Calculated properties

- NaCl-type SrTe: GW (G₀W₀@r²SCAN) calculated smallest valence-to-conduction band gap at the same k-point 3.952 eV; vs experiment: smallest direct gap = 3.6 eV (optical spectroscopy)
- AsGaMg2N4 (Pmn21): r²SCAN density 4.396 g/cm3, ⟨d_NN⟩ 1.877 Å, lattice parameter along the a axis 6.317 Å, b-axis length 5.747 Å, lattice parameter c 5.189 Å, mean bond length at the As site for 4-fold coordination 1.807 Å
- HfRuSi2V (I-4m2): PBEsol ΔE_f -0.58 eV/atom
- HfSiV (P4/nmm): HSE06 (remark: doubtful: it includes the strain energy of another functional's geometry) ΔE_f -0.84 eV/atom
- Ca3CdO4 (Pmmm), -1.5% biaxial strain in the (001) plane: HSE06 calculated smallest valence-to-conduction band gap at the same k-point 4.301 eV
- MoSe8TiW2 (P3m1): MS2 (remark: doubtful: it includes the strain energy of another functional's geometry) ΔE_f -0.71 eV/atom
- cubic diamond (C): r²SCAN lattice parameter along the a axis 3.563 Å, density 3.527 g/cm3, ⟨d_NN⟩ 1.543 Å, mean bond length at the C site for 4-fold coordination 1.543 Å; vs experiment: a = 3.567 Å (diamond, 300 K), density = 3.5 g/cm³ (diamond, CVD)
- ClTeTl3 (C2/m): r²SCAN+SOC (remark: doubtful: it includes the strain energy of another functional's geometry) ΔE_f -0.55 eV/atom